Calculations on the (010) surface of M'-YTaO4 (P2/c) (11.1 Å film) with LDA yield an EA of 3.71 eV.
With HSE06@PBE, we obtain for a (110)-oriented surface of cubic AsLiMg (#216) (8.8 Å film) an EA of 2.78 eV.
Calculations on the (110) surface of HfSnO4 (C2/m) (11.3 Å film) with PBE yield an EA of 4.84 eV.
Calculations on the (10-10) surface of 2H-SiC (P63mc) (8.0 Å film, hydrogen-capped) with r2SCAN yield an EA of 1.80 eV.
With PBE, we obtain for a (11-20)-oriented surface of trigonal C₂Cs₂Pd (#164) (11.5 Å film) an EA of 1.17 eV.
With PBE, we obtain for a (010)-oriented surface of orthorhombic AlIn₂N₅Sc₂ (#44) (9.2 Å film) an EA of 3.19 eV.
Measurements on InSe (layered, R3m) find an electron affinity of 4.45 eV (few layers). With rVV10, we obtain for a 2D sheet of beta-indium monoselenide (#194) (2 layers) an EA of 5.01 eV.
With PBE, we obtain for a (110)-oriented surface of zircon-type lutetium orthovanadate (10.0 Å film) an EA of 4.92 eV.
With LDA, we obtain for a 2D sheet of rhombohedral BiSSe₂Y (#160) (1 layer) (remark: doubtful) an EA of 4.29 eV.
With rev-vdW-DF2, we obtain for a sheet of Sc2Ge2S5 (P-3m1) (1 layer) an EA of 5.19 eV.
With HSEsol, we obtain for a 2D sheet of CdCl2-type cadmium bromide (#166) (3 layers) an EA of 3.99 eV.
With MS2, we obtain for a 2D sheet of rhombohedral GaInSe₂ (#160) (3 layers) (remark: doubtful) an EA of 4.81 eV.
Calculations on a (11-20)-oriented surface of CuPt-ordered GaInP₂ (#160) (4.0 Å film) with HSE06@PBE yield an EA of 3.40 eV.
With PBEsol, we obtain for a (110)-oriented surface of tetragonal HfSe₄Ti (#141) (6.2 Å film) an EA of 5.11 eV.
With r2SCAN, we obtain for a (11-20)-oriented surface of trigonal In₂PSb (#156) (4.4 Å film) an EA of 3.58 eV.
With PBEsol, we obtain for a (11-20)-oriented surface of trigonal AlN₃ScY (#156) (9.5 Å film) an EA of 2.30 eV.
Calculations on a (100)-oriented surface of orthorhombic GeSi₅ (#44) (7.8 Å film, hydrogen-capped) with LDA yield an EA of 3.72 eV.
With LDA, we obtain for a (11-20)-oriented surface of rhombohedral CdF₄Sr (#166) (7.9 Å film) an EA of 2.69 eV.
With rev-vdW-DF2, we obtain for a 2D sheet of monoclinic Ga₄SSe₃ (#8) (1 layer) (remark: doubtful) an EA of 4.07 eV.
With PBEsol, we obtain for a (100)-oriented surface of orthorhombic strontium stannate (#62) (5.8 Å film) an EA of 3.18 eV.
In the lab, GaSe (phase not stated) shows an electron affinity of 3.35 eV. Calculations on a 2D sheet of 4H-gallium selenide (4 layers) with LDA (remark: doubtful) yield an EA of 4.53 eV.
With PBEsol, we obtain for a (10-10)-oriented surface of hexagonal KMgSb (#186) (4.2 Å film) an EA of 2.61 eV.
With PBE, we obtain for the (10-11) surface of CaZn2Sb2 (P-3m1) (13.8 Å film) an EA of 3.61 eV.
Measurements on BN (cubic, F-43m) find an electron affinity of -0.3 eV. Calculations on a 2D sheet of hexagonal boron nitride (#187) (5 layers) with LDA yield an EA of 1.81 eV.